{"compound": "Ca2BrF2", "space_group": "No. 166", "method": "optB86b-vdW", "volumetric mass density [g/cc]": 3.08, "formation energy with respect to competing phases [meV per atom]": 102}
{"compound": "CaCdSn2", "space_group": "P4/mmm", "method": "PBEsol", "volumetric mass density [g/cc]": 6.56, "electronic density of states at the Fermi level N(E_F) [per eV per atom]": 0.42}
{"compound": "KNaAl2B2O7", "space_group": "No. 149", "system": "element: Na", "method": "a learned potential, harmonic, on a structure that the potential relaxed and DFT didn't", "wavenumber of the lowest-lying q = 0 optical phonon computed with an ML potential (negative for an unstable mode) [1/cm]": -82, "ω_max(Γ) (MLIP, no LO-TO splitting) [1/cm]": 1298, "lowest vibrational wavenumber among modes that double the unit cell (machine-learned force field, negative when imaginary) [1/cm]": -96, "wavenumber of the largest imaginary mode from a machine-learned force field (written as negative, 0 if absent) [1/cm]": -96, "highest phonon wavenumber calculated with a machine-learning force field [1/cm]": 1433}
{"compound": "Ge2SCl2", "space_group": "No. 63", "system": "gap: own, wavelength: 589, thickness: 500", "method": "r2SCAN with independent particles and r2SCAN's gap", "high-frequency dielectric constant ε_∞ in the independent-particle approximation": 6.62}
{"compound": "InSnI3", "space_group": "No. 148", "method": "r2SCAN+rVV10", "net magnetization [μ_B/atom]": 0.0}
{"compound": "SrFeAsH", "space_group": "P4/nmm", "method": "r2SCAN", "electron DOS mass [m_e]": 0.78, "m*_e along the lightest axis [m_e]": 0.36, "maximum directional electron effective mass [m_e]": 1.01, "CB to CB+1 separation ΔE at the CBM k-point [eV]": 0.32, "density of states effective mass of holes m_dh [m_e]": 1.92, "m_h* along the lightest direction [m_e]": 0.61}
{"compound": "Sb2SeI", "space_group": "No. 164", "method": "rev-vdW-DF2", "net magnetization [μ_B/atom]": 0.0}
{"compound": "Ba4N2HCl", "space_group": "No. 166", "method": "r2SCAN+rVV10", "ΔH_f [eV per atom]": -1.2}
{"compound": "ordered Ba0.5Sr0.5NbO3", "space_group": "No. 123", "method": "r2SCAN", "ΔH_f [eV per atom]": -3.1}
{"compound": "KBeBO3", "space_group": "No. 4", "method": "r2SCAN+rVV10", "lowest zone-centre optical mode frequency [1/cm]": 125, "frequency of the highest optical mode at the Γ point (LO–TO splitting included) [1/cm]": 1426}
{"compound": "VSbO4", "space_group": "P21/m", "method": "r2SCAN+rVV10", "net magnetization [μ_B/atom]": 0.0}
{"compound": "KY2CuO4", "space_group": "No. 164", "system": "temperature: 300", "method": "Boltzmann equation in r2SCAN", "mean phonon thermal conductivity at room temperature calculated with the r2SCAN functional [W/m-K]": 7.7, "worst-direction phonon thermal conductivity k_ph at room temperature (Boltzmann transport, r2SCAN) [W/m-K]": 4.81, "lattice thermal conductivity anisotropy ratio κ_max/κ_min at room temperature (BTE, r2SCAN)": 1.90, "mean relative spectral width of the phonon modes at room temperature from Boltzmann transport theory at the r²SCAN level [%]": 1.9, "wave-like tunneling fraction of the lattice thermal conductivity at room temperature from the Boltzmann transport equation with r2SCAN [%]": 3}
{"compound": "MgPtGe", "space_group": "No. 62", "method": "PBEsol", "V/N [Å³ per atom]": 18}
{"compound": "NaIrS2", "space_group": "P-3m1", "method": "PBE", "volumetric mass density [g/cc]": 6.31, "formation energy with respect to competing phases [meV per atom]": -63, "cohesion energy [eV per atom]": 4.34}
{"compound": "Au3Cd", "space_group": "No. 221", "method": "r2SCAN", "integrated solar absorptance A_sol of an optically flat surface [%]": 19, "plasmonic figure of merit −ε′/ε″ at 633 nm": 2.18, "R at 633 nm [%]": 79, "T_vis (daylight, 10 nm thick film) [%]": 46, "polarization contrast in reflectance at 633 nm [points]": 0, "median-to-maximum ratio of the plasma frequencies along the three principal axes": 1}
{"compound": "MgPd6BBi", "space_group": "No. 129", "method": "r2SCAN", "V/N [Å³ per atom]": 16}
{"compound": "Mn2Ga2S5", "space_group": "No. 164", "method": "HSE06", "computed energy band gap [eV]": 1.5, "observed": "band gap 1.58 eV (powder, diffuse reflectance)"}
{"compound": "TlSnCl3", "space_group": "No. 36", "method": "r2SCAN+rVV10", "V/N [Å³ per atom]": 29}
{"compound": "AsF3", "space_group": "No. 33", "method": "r2SCAN", "V/N [Å³ per atom]": 17}
{"compound": "YbBr2", "space_group": "Pbcn", "method": "r2SCAN+rVV10", "proportion of heat-carrying phonon scattering due to four-phonon interactions in an r2SCAN BTE calculation at room temperature [%]": 17, "largest principal value of the r2SCAN BTE lattice thermal conductivity tensor at room temperature [W/m-K]": 0.89}
{"compound": "Li2SrV2O7", "space_group": "No. 139", "method": "r2SCAN", "net magnetization [μ_B/atom]": 0.0}
{"compound": "MgCoGe", "space_group": "P4/nmm", "method": "r2SCAN+rVV10", "remark": "the magnetic order is undecided", "net magnetization [μ_B/atom]": 0.0}
{"compound": "ordered Hg0.5Cd0.5S2C2N2", "space_group": "No. 82", "method": "HSE06", "computed lowest direct bandgap [eV]": 3.73, "observed": "band gap 3.27 eV"}
{"compound": "VO2F", "space_group": "No. 9", "method": "r2SCAN, of the electrons alone", "optical refractive index": 2.211, "refractive index anisotropy (Δn)": 0.539}
{"compound": "Au2TlP2", "space_group": "No. 63", "method": "r2SCAN+rVV10", "ΔH_f [eV per atom]": -0.2}
{"compound": "Ba8HfSn7O24", "space_group": "P4/mmm", "method": "r2SCAN", "m_h* along the heaviest direction [m_e]": 2.29, "separation ΔE between the top valence band and the next lower band at the hole band edge [eV]": 0.00, "closest approach in energy of the next band to the lowest conduction band in the vicinity of the CBM [eV]": 2.10, "smallest energy separation to the next band among states near the valence band maximum [eV]": 0.00, "magnitude of the exchange splitting of the conduction band edge [eV]": 0.00, "splitting between the spin-up and spin-down valence band maxima [eV]": 0.00}
{"compound": "CaSc2O4", "space_group": "No. 62", "method": "r2SCAN", "optical dielectric constant calculated with r2SCAN": 4.22}
{"compound": "CaCuZn4", "space_group": "P-6m2", "method": "r2SCAN", "hyperbolic bandwidth [eV]": 0.00, "CIELAB chroma": 7, "L* colour parameter": 82, "colour coordinate a*": 1, "color coordinate b*": 7, "minimum plasma energy over polarizations [eV]": 5.80}
{"compound": "OsRhIr2Al4", "space_group": "No. 123", "method": "phonons alone in PBEsol, at 300 K", "electronic mean free path ℓ at room temperature [nm]": 61.8}
{"compound": "NdAuAs2", "space_group": "No. 67", "method": "r2SCAN+rVV10", "volumetric mass density [g/cc]": 9.13, "formation energy with respect to competing phases [meV per atom]": 43, "electronic density of states at the Fermi level N(E_F) [per eV per atom]": 0.31}
{"compound": "BaYTe2", "space_group": "P63/mmc", "system": "wavelength: 633, thickness: 200", "method": "PBEsol", "CIELAB chroma": 13, "integrated solar absorptance A_sol of an optically flat surface [%]": 67, "T_vis (daylight, 200 nm thick film) [%]": 8, "hyperbolic bandwidth [eV]": 0.00, "polarization contrast in reflectance at 633 nm [points]": 6}
{"compound": "LiSn2", "space_group": "No. 64", "system": "no spin", "method": "r2SCAN", "volumetric mass density [g/cc]": 5.95, "cohesion energy [eV per atom]": 2.81, "electronic density of states at the Fermi level N(E_F) [per eV per atom]": 0.354}